Calculated properties

compound, space group, case, theory, remark, calculated band gap Eg [eV], experiment
MoO2, P42/mnm, on the lattice of VO2, DFT-HSE06, -, 0.0, -
GeSi7C2, R3m, at p = 4 GPa, SG4, -, 0.0, -
Pt3Se4Te2, P3m1, -0.8% [11-20] uniaxial strain, r²SCAN+D3(BJ), -, 0.0, -
Sc4In3N7, Immm, -, EV93, -, 1.6, -
ScIn2N3, Cmc21, -, AK13, -, 1.6, -
InAl3Sb2As2, P3m1, -, PBE0, -, 1.1, -
Zr6PtCu, Pm-3, -, DFT-PBEsol, -, 0.0, -
MgCd3, Pm-3m, -, DFT-HSE06, -, 0.0, "MgCd3 (DO_19, P63/mmc): band gap 0 eV (a metal, no gap)"
Li2CdSnS4, I-42m, "(001) biaxial strain, ε∥ = +3%, ε⊥ = 0", PBEsol+D3(BJ), -, 1.7, "unstrained Li2CdSnS4 (Pmn21): band gap 3.26 eV (powder, diffuse reflectance)"
Ca4Cu4As2BiSb, Imm2, -, DFT-HSE06, doubtful, 0.3, -
BaZrSe3, Cmmm, -, DSH, -, 1.0, -
HfAuAl, P63/mmc, -, HSE12, -, 0.0, -